Calculated properties

Formula & Symmetry & Case & observed & Functional & Remark & Result \\
\hline
zinc chromite (ZnCr$_2$O$_4$) & I4$_1$/amd & - & - & TASK & - & total magnetic moment per atom 0.0 μ_B/atom \\
GeSi$_7$ & P$\bar{4}$m2 & -3% (001) biaxial strain, out-of-plane dimension fixed & - & revPBE & - & calculated minimum direct band gap 0.725 eV \\
calcite-type gallium orthoborate & - & - & - & LDA & - & G$_H$ 114.9 GPa; VRH Young's modulus 293.2 GPa; elastic stiffness coefficient c$_{11}$ 455.5 GPa; elastic stiffness coefficient c$_{12}$ 168.6 GPa; elastic stiffness coefficient c$_{13}$ 124.2 GPa \\
TaSbO5 & I4mm & at 6 GPa & - & SevenNet-0 (machine-learned potential) & - & atomic volume 18 Å3/atom \\
indium(II) telluride (InTe) & P6$_3$/mmc & - & - & r2SCAN & - & D(E) averaged from about 0.2 eV below to about 0.2 eV above E$_F$ 0.326 states/eV per atom \\
vanadium(IV) oxide(B) & C2/m & +1% equibiaxial strain in (100) & - & PBE & - & D(E) averaged from about 0.4 eV below to about 0.4 eV above E$_F$ 0.417 states/eV per atom; spin polarization near the Fermi level 92.52 %; maximum atom-resolved spin moment 0.919 μ_B; strain energy per atom 1.805 meV per atom; ⟨σ$_∥$⟩ (tension positive) 2.320 GPa \\
Pb2HgSn2Te5 & P4mm & +2% biaxial strain in the (001) plane & - & r2SCAN & doubtful: the k-mesh, or the interpolation on it, may be too coarse & D(E) averaged from about 0.2 eV below to about 0.2 eV above E$_F$ 0.315 states/eV per atom; strain energy per atom 8.242 meV per atom; ⟨σ$_∥$⟩ (tension positive) 1.988 GPa \\
Fe4GeSi3 & R3 & +1% biaxial strain in the (0001) plane & - & PET-OMat-S (machine-learned potential) & - & atomic volume 12 Å3/atom \\
RuCoAl$_2$ intermetallic & I4/mmm & - & - & MACE-MPA-0 (machine-learned potential) & - & bulk elastic modulus 196 GPa \\
Sc5In2N7 & I4/mmm & +2% biaxial strain in the (110) plane, other dimensions held & - & PBE & - & mean nearest-neighbour (NN) spacing 2.271 Å; minimum first-shell coordination distance d$_{min}$ of In 2.283 Å; longest In bond length in the first coordination shell 2.432 Å \\
Ca12GdAl14 & C2/m & - & - & PBE+U & - & maximum atom-resolved spin moment 7.070 μ_B \\
AgCuAl$_6$ intermetallic & P$\bar{6}$m2 & at p = 2.5 GPa & - & PBEsol & - & atomic volume 16 Å3/atom \\
NbW$_3$S$_7$Se & Pm & - & - & vdW-DF2 & doubtful & D(E) averaged from about 0.4 eV below to about 0.4 eV above E$_F$ 0.236 states/eV per atom \\
Al2B4N5P & Cm & - & - & rVV10 & - & cell parameter a 14.64 Å; unit-cell edge length b 2.591 Å; unit-cell edge length c 8.465 Å; density 2.215 g/cm^3; mean nearest-neighbour (NN) spacing 1.556 Å; β (conventional cell) 112.2 degrees \\
ScCuSTe & Pmm2 & -3% [001] uniaxial strain & - & HSE06 & doubtful: the gap is so narrow that the bands may be crossed or inverted & calculated minimum direct band gap 0.474 eV \\
Sr2BiTaO6 & I4/m & - & - & LDA & - & density 7.735 g/cm^3; mean nearest-neighbour (NN) spacing 2.119 Å; cell parameter a 5.784 Å; unit-cell edge length c 8.487 Å; mean bond length between the Sr site and its 4 nearest neighbours 2.555 Å \\
MgH$_4$ZnO$_4$ & P2/m & +2.4% equibiaxial strain in (100) & - & HSE06@PBE & - & calculated band-gap energy 4.9 eV \\
Nb2CN & Cmmm & +2.25% shear strain between [010] and [001] & - & PW91 & - & D(E) averaged from about 0.4 eV below to about 0.4 eV above E$_F$ 0.401 states/eV per atom \\
Cd3Zn4S4Se3 & R3m & - & - & PBE & - & average electron effective mass 0.11 m_e \\
rock-salt ZrN & Fm-3m & - & volume = 11.99 Å³/atom (diffraction) & r2SCAN+rVV10 & - & atomic volume 12 Å3/atom \\
lanthanum yttriate (LaYO$_3$) & P3m1 & at p = 10 GPa & - & PBE0@PBE & - & calculated minimum direct band gap 6.934 eV \\
wurtzite indium monophosphide & - & - & InP (sphalerite, F-43m): Knoop hardness = 535 kgf/mm² (H15 load); InP (zincblende, F-43m): Poisson's ratio = 0.37 (single crystal, 300 K, stress and strain within (111) plane, derived from measured elastic constants, ultrasound velocity), longitudinal speed of sound = 5.13 km/s (300 K), transverse speed of sound = 3.1 km/s (300 K) & PBEsol & - & elastic stiffness coefficient c$_{33}$ 130.1 GPa; elastic stiffness coefficient c$_{44}$ 26.49 GPa; ν$_{VRH}$ 0.293; theoretical Vickers hardness (H$_v$, empirical model) 4.823 GPa; longitudinal wave velocity of the polycrystalline aggregate 4.785 km s⁻¹; speed of sound (shear waves, polycrystal) 2.588 km s⁻¹ \\
Mo2SSe2Te & P3m1 & +1.5% biaxial strain in the (0001) plane & - & PBE0@PBE & - & calculated minimum direct band gap 1.805 eV \\
HfNCl & R-3m & +1% biaxial strain in the (0001) plane & - & optB88-vdW & - & atomic volume 17 Å3/atom \\
Zr$_3$Au intermetallic & Pm$\bar{3}$n & lattice parameters set to Ta$_3$Au values & - & r2SCAN & - & D(E) averaged from about 0.2 eV below to about 0.2 eV above E$_F$ 0.799 states/eV per atom \\
scandium indium gallium oxide (Sc$_2$InGaO$_6$) & Cm & +2.4% equibiaxial strain in (001) & - & PBEsol & doubtful & hole effective mass m$_h$* harmonically averaged over directions 2.250 m_e \\
Ge$_3$Si$_3$N$_8$ & R3 & +0.75% [0001] uniaxial strain & - & PBE & - & strain averaged over the two transverse directions -0.142 % \\
ScH$_2$Cl & P6/mmm & - & - & PBEsol & - & elastic stiffness coefficient c$_{33}$ 295.6 GPa; elastic stiffness coefficient c$_{44}$ 9.23 GPa; ν$_{VRH}$ 0.300 \\
titanium ruthenium silicide (TiRuSi) & Pnma & - & TiRuSi (Ima2): volume = 14.16 Å³/atom (diffraction) & PET-OMat-S (machine-learned potential) & - & atomic volume 15 Å3/atom \\
Sn$_3$S$_4$Se$_2$ & - & isolated sheet, uniaxial strain of -0.75% in the sheet plane, transverse to the shortest primitive vector & - & PBE+D3 & - & electron affinity χ 5.2 eV \\
Fe4O3S3 & R32 & - & - & PET-OMat-S (machine-learned potential) & not the ground state & lowest Γ-point phonon frequency excluding acoustic modes (imaginary reported as negative) 86.56 cm-1 \\
Fe$_2$Co$_7$Ni intermetallic & P3m1 & - & - & SevenNet-l3i5 (machine-learned potential) & - & G$_H$ 125.0 GPa; VRH Young's modulus 335.4 GPa; elastic stiffness coefficient c$_{11}$ 498.2 GPa; elastic stiffness coefficient c$_{12}$ 257.3 GPa; elastic stiffness coefficient c$_{13}$ 248.2 GPa; elastic stiffness coefficient c$_{33}$ 703.2 GPa \\